Computed values

With HSE06, we obtain for the (110) VPd₂Ag surface (P4/mmm, no. 123) (9.8 Å thin film) a calculated band gap Eg of 0.0 eV.
Calculations on the (112̄0) Cs₅CuSb₂ surface (R3̄m, no. 166) (6.3 Å thin film) with PBEsol yield a VBM depth below vacuum of 1.6 eV.
Calculations on L10 CoPt (P4/mmm) with N12 yield a DOS near EF (about ±0.4 eV) of 1.242 states/eV per atom, a spin polarization P close to the Fermi level of -58.24 % and a maximum spin magnetic moment on a single atom of 1.765 μ_B. Experimentally, CoPt (P4/mmm) has an ordered moment of 1.7 μB (for Co, on a powder).
With HSE06, we obtain for Zn(Nb) in Cu₃Nb₂O₈ (P1̄, no. 2) (1 out of 4) (remark: not the ground state) a calculated maximum gap around the Fermi energy of 1.740 eV, a calculated energy gap between occupied and unoccupied states of 1.740 eV and a maximum spin magnetic moment on a single atom of 0.759 μ_B. Experimentally, Cu3Nb2O8 (P-1) has a band gap of 2.5 eV (film, 145 nm, 295 K, UV-vis absorption edge).
Calculations on HfTi₂C₂N (P3m1, no. 156) with rev-vdW-DF2 yield a calculated band gap Eg of 0.0 eV.
With HSE06, we obtain for the (101̄0) Au₂Cu₃In surface (P6̄2m, no. 189) (17.0 Å thin film) (remark: doubtful: it includes the strain energy of another functional's geometry) a γ_surf of 1.0 J/m^2.
Calculations on Cu substituting for Cd (site 4 of 5) in Cd5ZnSTe5 (P3m1) (1 in 15) with r2SCAN (remark: doubtful: the moment doesn't fit the electron count, so bands are partly filled on this k-mesh) yield a net spin magnetisation per cell of 0.542 μ_B and a maximum spin magnetic moment on a single atom of 0.188 μ_B.
With LDA, we obtain for the (110) RhCo₃ surface (P4/mmm, no. 123) (7.2 Å thin film) a DOS near EF (about ±0.2 eV) of 1.547 states/eV per atom, a spin polarization P close to the Fermi level of -32.16 % and a maximum spin magnetic moment on a single atom of 1.739 μ_B.
Calculations on La₂Y₂Al₃Ga (P4̄m2, no. 115) with HSE06 (remark: doubtful: it includes the strain energy of another functional's geometry) yield a heat of formation of -0.5 eV atom⁻¹.
With r2SCAN+D3(BJ), we obtain for a two-dimensional crystal of Hf₃PtSe₈ (C2/m, no. 12) (N = 2 layers) an electron affinity χ of 4.9 eV.
With r2SCAN, we obtain for Ba₃SrCu₂O₆ (C2, no. 5) a density ρ of 6.067 g/cm3, a mean nearest-neighbour (NN) spacing of 2.157 Å, an a-axis lattice constant of 5.556 Å, a unit-cell parameter b of 12.89 Å, a cell length c of 5.550 Å and an angle between the a and c axes of the conventional cell of 95.72 deg.
With MS-PBEl, we obtain for the (001) Pb₃S₂Br₂ surface (C2/m, no. 12) (7.6 Å thin film) an electron affinity χ of 3.6 eV.